First-principles data

Task: estimate the DFT-r2SCAN result for CSi3 (No. 160).
Answer: calculated density 2.726 g/cc, mean nearest-neighbor separation 2.023 angstrom, a-axis lattice constant 3.395 angstrom, lattice parameter c 17.62 angstrom and mean distance between the carbon site and the 4 closest atoms 2.006 angstrom

Task: estimate the DFT-PBEsol result for Zr3N2 (R-3m) (remark: without LO-TO splitting).
Answer: highest-frequency Γ mode without LO–TO splitting 492 1/cm

Task: estimate the DFT-HSE06 result for ordered PbSi0.25Ge0.75 (No. 156) (at the lattice parameters of Sn4SiGe3) (remark: without LO-TO splitting).
Answer: highest-frequency Γ mode without LO–TO splitting 383 1/cm

Q: What does PET-OMat-S (machine-learned potential) give for V2Ta2CN (No. 44)?
A: The lowest optical phonon frequency at Γ (imaginary shown as negative) is 117.2 1/cm.

Q: What does DFT-PBEsol give for AuRhHf2 (No. 123)?
A: The lowest optical phonon frequency at Γ (imaginary shown as negative) is 72.60 1/cm.

Q: What does PET-OMAD-S (machine-learned potential) give for AlGeS2 (No. 166)?
A: The volume per atom is 19.5 Å^3/atom.

Q: What does DFT-r2SCAN give for 2H-SiC (No. 186) (+1.5% (11-20) biaxial strain)?
A: The elastic strain energy is 8.189 meV atom⁻¹ and the mean biaxial stress (tension positive) is 8.349 GPa.

Q: What does DFT-HSE06 give for CuMgKS2 (No. 13) (external pressure of 1.5 GPa)?
A: The calculated lowest direct band-gap energy E_dir is 3.611 eV.

Task: estimate the PET-OMat-S (machine-learned potential) result for ZnCuYLa (No. 216).
Answer: bulk elastic modulus 56 GPa

Task: estimate the PBEsol+SOC result for ZnAuZrSc (No. 99).
Answer: calculated energy band gap 0.00 eV

Task: estimate the DFT-PBEsol result for β-Si3N4 (No. 176) (+1% (0001) biaxial strain).
Answer: volume per atom 10.6 Å^3/atom
Experiment gives unstrained Si3N4 (P63/m) a volume of 10.39 Å³/atom (200 K, diffraction).

Task: estimate the DFT-HSE06 result for SnBeSb2 (No. 122).
Answer: calculated energy band gap 0.57 eV

Task: estimate the r2SCAN+SOC result for B2 CoFe (Pm-3m).
Answer: magnetization M 2.40 Bohr magnetons per atom
Experimentally, it has a saturation moment per atom of 2.4 μB (nearly complete atomic order).

Task: estimate the r2SCAN+rVV10 result for Ir4Ni (R-3m) (-3% biaxial strain in the (0001) plane).
Answer: calculated energy band gap 0.00 eV

Q: What does MACE-MPA-0 (machine-learned potential) give for AlCuTi (No. 74) (remark: without LO-TO splitting)?
A: The highest-frequency Γ mode without LO–TO splitting is 425 1/cm.

Task: estimate the DFT-PBEsol result for Ti3Ru (Cmcm).
Answer: ΔH_f -0.37 eV per atom

Q: What does rVV10 give for HgNO2 (No. 14) (external pressure of 3 GPa)?
A: The calculated energy band gap is 1.61 eV.

Q: What does DFT (LDA) give for Zn2CaSi2 (No. 194)?
A: The volume per atom is 18.9 Å^3/atom.

Task: estimate the HSE06+D3(BJ) result for NbOBr2I (C2/m) (remark: doubtful).
Answer: electron effective mass m* 1.08 m_0

Task: estimate the DFT-HSE06 result for AlIn3PAsSb2 (Cm).
Answer: volume per atom 29.4 Å^3/atom

Q: What does PBEsol+D3 give for Cu2AuSbS4 (No. 121) (under uniaxial strain of -1% in the [001] direction)?
A: The N(E) within ~0.2 eV of E_F is 0.148 states/eV per atom.

Task: estimate the DFT-PBEsol result for Sn4S3Se (C2/m).
Answer: volume per atom 24.3 Å^3/atom

Q: What does PET-OMat-S (machine-learned potential) give for Pt2Sc3Mg3 (No. 189)?
A: The ΔH_f is -0.69 eV per atom.

Task: estimate the PET-OMat-S (machine-learned potential) result for Mg2Zn2S3Te (Amm2) (at 1 GPa).
Answer: lowest optical phonon frequency at Γ (imaginary shown as negative) 47.09 1/cm

Q: What does DFT-PBEsol give for CdGeN2 (R-3m)?
A: The volume per atom is 16.0 Å^3/atom.

Q: What does MACE-MPA-0 (machine-learned potential) give for Mg2Zn2STe3 (Pmm2) (remark: without LO-TO splitting)?
A: The highest-frequency Γ mode without LO–TO splitting is 309 1/cm.

Q: What does WC give for θ-MnN (No. 139) (+1.6% (001) biaxial strain)?
A: The magnetization M is 0.00 Bohr magnetons per atom.

Q: What does DFT-PBEsol give for In3CuNi2 (No. 164)?
A: The bulk elastic modulus is 126 GPa.

Q: What does B1WC give for ordered Ga0.25In0.5Al0.25N (No. 65)?
A: The calculated lowest direct band-gap energy E_dir is 1.746 eV.

Q: What does DFT-r2SCAN give for Ga2Ir2YMg (No. 164) (-1% (0001) biaxial strain)?
A: The a-axis lattice constant is 4.273 angstrom, the lattice parameter c is 6.601 angstrom, the calculated density is 10.13 g/cc, the mean nearest-neighbor separation is 2.624 angstrom, the distance from iridium to the closest atom in its first coordination shell is 2.483 angstrom and the first-shell Ir bond distance (max.) is 2.729 angstrom.

Task: estimate the DFT-r2SCAN result for CdGaAlSTe3 (P1).
Answer: calculated density 4.859 g/cc, mean nearest-neighbor separation 2.478 angstrom, a-axis lattice constant 6.068 angstrom, cell length b 6.146 angstrom, lattice parameter c 7.080 angstrom and average bond length from Te to its 3 closest atoms 2.699 angstrom

Q: What does DFT-PBEsol give for TlAsF6 (No. 148) (+1.5% (11-20) biaxial strain)?
A: The volume per atom is 16.0 Å^3/atom.